| compound | symmetry | measured | method | volume [Å³/atom] |
|---|---|---|---|---|
| Ti2CsOSe2 | P4/mmm | - | r2SCAN meta-GGA | 22 |
| Al4Co5Fe | P4/mmm | - | r2SCAN meta-GGA | 11 |
| ZrInCuTeSe2 | Cmcm | - | r2SCAN+rVV10 | 25 |
| InSb2Se | Cm | - | r2SCAN+rVV10 | 29 |
| TaLi2O3 | Fddd | - | r2SCAN meta-GGA | 10 |
| CdEu2P2 | Cmc21 | - | r2SCAN+rVV10 | 25 |
| Al12Pt6Ba | R-3m | - | r2SCAN meta-GGA | 17 |
| Ga2RhRuY | I-4m2 | - | r2SCAN meta-GGA | 18 |
| CaPuB2O6 | R-3 | - | r2SCAN meta-GGA | 12 |
| Zn2Fe(PO4)2·4H2O | P21/c | - | r2SCAN+U | 9 |
| C12H16Br2O2 | P-1 | - | r2SCAN+rVV10 | 9 |
| ZnN4H8Cl2 | C2/m | volume 9.44 Å³/atom (diffraction) | r2SCAN+rVV10 | 9 |